Li2PtSi [F-43m]; r2SCAN; share of sunlight that a flat surface absorbs 19 %; plasmonic quality −ε1/ε2 at 633 nm 4.16; reflectance at 633 nm 89 %; transmittance of daylight through a film 10 nm thick 63 %; contrast of the reflectance between polarisations at 633 nm 0 points; ratio of the second-greatest to the greatest of the three principal plasma energies 1
Li3FeF6 [C2]; r²SCAN+U; density 3.10 g/cm³; energy above competing phases 21 meV/atom
RhPb2 [I4/mcm]; anisotropic Eliashberg theory in r²SCAN; superconducting temperature by anisotropic Eliashberg theory in r2SCAN 1.3 K [expt.: superconducting temperature 2.66 K (C16)]
BeGe2F6 [C2]; r²SCAN+rVV10 (remark: without LO-TO splitting); highest zone-center phonon 801 cm-1
KCaCoH6 [F-43m]; r2SCAN; formation energy -0.43 eV/atom
K4Ti3O6F4 [Fmm2]; r²SCAN+rVV10; formation energy -3.10 eV/atom
Ca3SiBr3 [Pm-3m]; PBEsol; volume 29.1 Å³/atom
MgMoTe2Br2 [P3m1]; r²SCAN, averaged at 300 K; mean hole mass 1.06 mₑ
ZrCl4 [I4/mmm]; r²SCAN+rVV10; magnetic moment 0.00 μB/atom
LaCoSn2 [Cmcm], element: Co; r²SCAN, with a core hole; mean Co 2p3/2 binding energy with a core hole 777.44 eV; range of the Co 2p3/2 binding energies over the sites 0.00 eV
Hf4TaN5 [R-3m]; r2SCAN; magnetic moment 0.00 μB/atom
ScTiRh5P2 [P4/mmm], wavelength: 405, thickness: 10; r²SCAN, for the best-conducting or the mean polarisation; energy of the lowest plasmon for the best-conducting or the mean polarisation 18.58 eV
LiNbF6 [R-3]; r²SCAN+D4; volume 12.9 Å³/atom
YAl2Si2 [P-3m1]; PBEsol, at 300 K with vibrations; volume at 300 K with vibrations by PBEsol 19.84 Å³ per atom [expt.: volume 20.06 Å³/atom (diffraction)]
CsSb(BO3)2 [R-3c], species: H2O; r2SCAN; energy given off on taking up H2O 0.89 eV per molecule; mass that the first step takes up as H2O 2.4 %
antiperovskite Rb3AuO [Pm-3m]; r²SCAN+rVV10; volume 32.4 Å³/atom [expt.: volume 33.29 Å³/atom (diffraction)]
TeI2Br [C2/m]; r²SCAN+D4; density 4.41 g/cm³; energy above competing phases 76 meV/atom
CaAl4O7 [C2/c]; r²SCAN+rVV10; formation energy -3.35 eV/atom [expt.: formation enthalpy -3999.1 kJ/mol, or -3.454 eV/atom (298 K)]
Cs2Br3Cl3 [Pmc2_1]; r²SCAN+rVV10; formation energy -1.26 eV/atom
KCl3·2H2O [P-1]; r2SCAN; volume 16.4 Å³/atom
KSnGeH [P3m1]; HSE06; volume 25.6 Å³/atom
Ca2FeH6 [Fm-3m]; r2SCAN; volume 9.4 Å³/atom
Li5Ta5W3O24 [R3]; r2SCAN; electronic permittivity 4.93; lowest optical vibration at Γ 64 cm⁻¹; highest vibration at Γ, with the longitudinal shift 979 cm⁻¹; mean frequency of the polar vibrations 175 cm⁻¹
Cs2AgF3 [Immm]; r²SCAN+rVV10; magnetic moment 0.00 μB/atom